r²SCAN run on Ga₂In₅Sb₇ in R3m finished: E_form = -0.22 eV/atom
r²SCAN run on full-Heusler MnPd₂Sn finished: average volume per atom = 16.4 Å³/atom [experimental value: volume = 16.25 Å³/atom (diffraction)]
r²SCAN run on BaO₆RhSc in P3̄1c, (0001)-plane biaxial strain: -3% (remark: doubtful: the average over energy may be far from the value at the Fermi level itself, and can even change the other way) finished: average DOS within approximately ±0.4 eV of the Fermi level = 0.571 states/eV per atom, spin polarization P close to the Fermi level = 32.20 %
r²SCAN run on L12-ordered Fe₃Pt, collinear up-up-down state finished: average DOS within approximately ±0.2 eV of the Fermi level = 1.198 states/eV per atom, average vF = 2.208 10⁵ m/s, spin polarization P close to the Fermi level = 31.82 %, maximum site-projected spin moment = 2.930 μB, energy referenced to the calculation started from parallel spins = 293.5 meV per Fe atom [experimental value: Fe3Pt (ordered fcc, Pm-3m): ordered moment = 2.7 μB (for Fe)]